Task: estimate the HSE06@PBE result for BaSrHfSnO6 (Pmmm).
Answer: calculated E<sub>g</sub> (direct) 5.388 eV

Task: estimate the HSE06 hybrid DFT result for trigonal TiSiC<sub>2</sub> (P3m1) ((0001) plane strained biaxially by +0.75%).
Answer: calculated E<sub>g</sub> (direct) 1.763 eV

Q: What does r2SCAN meta-GGA give for trigonal ordered W<sub>0.5</sub>Mo<sub>0.5</sub>SeTe (P3m1) (+1.5% uniaxial strain parallel to [11-20])?
A: The calculated E<sub>g</sub> (direct) is 1.140 eV.

Q: What does HSE06@PBE give for monoclinic zirconia ((001) plane strained biaxially by +1.5%)?
A: The calculated E<sub>g</sub> (direct) is 5.520 eV.
Experimentally, unstrained ZrO2 (monoclinic, P21/c) has a smallest direct gap of 5.3 eV (electron energy loss spectroscopy).

Task: estimate the GW (G₀W₀@PBE) result for 2H-silicon carbide (under biaxial strain of +3% in the (0001) plane, other dimensions fixed).
Answer: calculated E<sub>g</sub> (direct) 4.548 eV
When unstrained SiC (cubic, F-43m) is measured, the smallest direct gap is 6.0 eV (300 K).

Q: What does GW (G₀W₀@LDA) give for trigonal KTlBr<sub>2</sub> (P-3m1)?
A: The calculated E<sub>g</sub> (direct) is 4.944 eV.

Q: What does DFT (PBE) give for tetragonal BiCuSeO (P4/nmm) (under 8 GPa)?
A: The calculated E<sub>g</sub> (direct) is 0.690 eV.

Task: estimate the HSE06@PBE result for tetragonal ordered Ta<sub>1.5</sub>Nb<sub>0.5</sub>O<sub>5</sub> (P4mm).
Answer: calculated E<sub>g</sub> (direct) 3.184 eV

Task: estimate the PBE0@PBE result for rhombohedral ordered In<sub>1.5</sub>Al<sub>0.5</sub>O<sub>3</sub> (R3) (under +5.4% shear between [1-100] and [0001]).
Answer: calculated E<sub>g</sub> (direct) 3.833 eV

Task: estimate the DFT (PBE) result for monoclinic ordered Ge<sub>0.5</sub>Si<sub>0.5</sub>O<sub>2</sub> (C2) (+1.5% uniaxial strain parallel to [001]).
Answer: calculated E<sub>g</sub> (direct) 4.468 eV

Task: estimate the PBE0 result for Pb2ZrTiO6 (P4/mmm).
Answer: calculated E<sub>g</sub> (direct) 3.583 eV

Q: What does DFT (PBE) give for Y2ZnSe4 (P3m1) (at 1.5 GPa)?
A: The calculated E<sub>g</sub> (direct) is 0.427 eV.

Q: What does HSE06 hybrid DFT give for trigonal Ba<sub>3</sub>HfTi<sub>2</sub>O<sub>9</sub> (P-3m1)?
A: The calculated E<sub>g</sub> (direct) is 3.703 eV.

Task: estimate the r2SCAN+D3(BJ) result for rhombohedral ordered In<sub>0.5</sub>Al<sub>0.5</sub>As<sub>0.5</sub>Sb<sub>0.5</sub> (R3m).
Answer: calculated E<sub>g</sub> (direct) 0.512 eV

Task: estimate the PBEsol0 result for rhombohedral Sc<sub>3</sub>GaO<sub>6</sub> (R3) ((11-20) plane strained biaxially by -3%).
Answer: calculated E<sub>g</sub> (direct) 6.952 eV

Q: What does PBE0@PBE give for monoclinic InGaAlSb<sub>3</sub> (Cm)?
A: The calculated E<sub>g</sub> (direct) is 1.560 eV.

Task: estimate the RPBE+D4+SOC result for zinc-blende ZnO.
Answer: calculated E<sub>g</sub> (direct) 0.738 eV
Experimentally, it has a band gap of 3.27 eV (zinc blende).

Q: What does DFT-LDA give for a two-dimensional (2D) nanosheet of MoS<sub>2</sub> (molybdenum disulfide) (in-plane uniaxial ε = -0.8%, ⊥ shortest lattice translation)?
A: The calculated E<sub>g</sub> (direct) is 1.911 eV.

Q: What does GW (G₀W₀@LDA) give for orthorhombic LiCuO (Cmcm)?
A: The calculated E<sub>g</sub> (direct) is 2.227 eV.

Q: What does revPBE give for rhombohedral AuAlO<sub>2</sub> (R-3m)?
A: The calculated E<sub>g</sub> (direct) is 2.036 eV.

Q: What does PBE0 give for tetragonal AlVO<sub>4</sub> (aluminum vanadate) (I-4m2) ((100) plane strained biaxially by +0.5%)?
A: The calculated E<sub>g</sub> (direct) is 2.513 eV.

Task: estimate the HSE06@PBE result for trigonal ordered ZnSe<sub>0.5</sub>Te<sub>0.5</sub> (P3m1) (under 2 GPa).
Answer: calculated E<sub>g</sub> (direct) 1.439 eV
When ZnSe0.5Te0.5 (alloy, F-43m) at ambient pressure is measured, the band gap is 2.3 eV.

Q: What does DFT (PBE) give for rhombohedral BaSr<sub>2</sub>TiWO<sub>8</sub> (R3m)?
A: The calculated E<sub>g</sub> (direct) is 3.567 eV.

Q: What does GW (G₀W₀@PBE) give for 3C-aluminum nitride ((111) plane strained biaxially by +1%)?
A: The calculated E<sub>g</sub> (direct) is 5.318 eV.
As measured, AlN (F-43m) has a smallest direct gap of 5.93 eV (film, spectroscopic ellipsometry).